Computed values

| crystal | symmetry | system | theory | remark | bulk modulus [GPa] | lab value |
|---|---|---|---|---|---|---|
| ScPtCuAl | F-43m | - | HSE06 hybrid DFT | - | 139 | - |
| Fr3HCl2 | P-3m1 | - | PET-MAD-S 1.6+D3(BJ) (machine-learned potential) | - | 14 | - |
| Cs1 Rh1 S2 | #160 | - | BEEF-vdW | - | 59 | - |
| HfCuIn | P-62m | - | SevenNet-0 (machine-learned potential) | doubtful: it relaxed to a cell whose proportions differ from the given one's by over 8% | 114 | - |
| Bi1 Ga1 O6 W1 | #149 | - | r2SCAN meta-GGA | - | 151 | - |
| Os2B3 | P63/mmc | - | HSE06 hybrid DFT | - | 371 | bulk modulus 396 GPa (equation of state) |
| ZrGa6 | Fm-3m | - | DFT (PBEsol) | - | 78 | - |
| SrScNi2Ga2 | P-3m1 | - | SevenNet-l3i5 (machine-learned potential) | - | 65 | - |
| Cu2 Ga1 Mn1 | #123 | - | DFT (PBEsol) | not the ground state; doubtful: it relaxed to a cell whose proportions differ from the given one's by over 8% | 147 | - |
| Ag1 Sb1 Te2 | #65 | - | SevenNet-l3i5 (machine-learned potential) | - | 42 | Ag1 Sb1 Te2 (Fm-3m): bulk modulus 45 GPa |
| Cs3 O4 Ta1 | #121 | - | DFT (PBEsol) | - | 29 | - |
| Ca1 I4 Tl2 | #12 | - | PET-MAD-S 1.6 (machine-learned potential) | - | 11 | - |
| Ag2 Ca1 S1 Se3 Si1 | #8 | - | MACE-MPA-0 (machine-learned potential) | - | 33 | - |
| Be2 Cd5 S1 Te6 | #8 | - | PET-OMat-S+D3(BJ) (machine-learned potential) | - | 47 | - |
| Hf1 Ir3 Y2 | #123 | - | PET-MAD-S 1.6 (machine-learned potential) | - | 147 | - |
| ordered Hf0.5Zr0.5Ti2MoC3 | #6 | - | PET-OMat-S (machine-learned potential) | - | 194 | - |
| N4 Ti3 Y1 | #194 | - | MACE-MPA-0 (machine-learned potential) | - | 236 | - |
| Pt | Fm-3m | - | rev-vdW-DF2 | - | 263 | bulk modulus 279 GPa |
| Co1 Ge1 Mn1 | #107 | - | HISS | doubtful: it relaxed to a cell whose proportions differ from the given one's by over 8% | 105 | - |
| Ni1 W7 | #229 | - | PET-OMat-S (machine-learned potential) | - | 273 | - |
| ordered In0.2Al0.8As0.8Sb0.2 | #119 | same cell size and shape as GaAl4As4Sb | PET-OMat-S (machine-learned potential) | - | 72 | - |
| Ir1 Mn1 Sn1 Ti1 | #216 | - | r2SCAN meta-GGA | - | 217 | - |
| RaSrSTe | R3m | - | DFT (PBEsol) | - | 39 | - |
| As2 Mg1 Sn2 | #166 | - | DFT (PBEsol) | - | 54 | - |
| Cu1 In1 S1 Se1 | #5 | 50% unlike-species pairs, P1 ordering | DFT (PBEsol) | - | 65 | - |
| D022-type Ni3Al | - | - | SevenNet-0 (machine-learned potential) | - | 180 | Ni3Al (Pm-3m): bulk modulus 174 GPa |
| Co7 Cu1 N2 | #123 | - | SevenNet-l3i5 (machine-learned potential) | - | 194 | - |
| Ga1 Ir1 Ni1 Pt1 | #129 | - | MACE-MPA-0 (machine-learned potential) | - | 221 | - |
| Mo1 Pt12 | #204 | - | PET-OMat-S (machine-learned potential) | - | 223 | - |
| C1 Fe2 Sn1 W1 | #123 | - | DFT (PBEsol) | - | 221 | - |
| LaAgGe2Al | I-4m2 | - | PET-OMat-S (machine-learned potential) | - | 75 | - |
| ordered TaVSi2As1.5P0.5 | #107 | - | DFT (PBEsol) | - | 171 | - |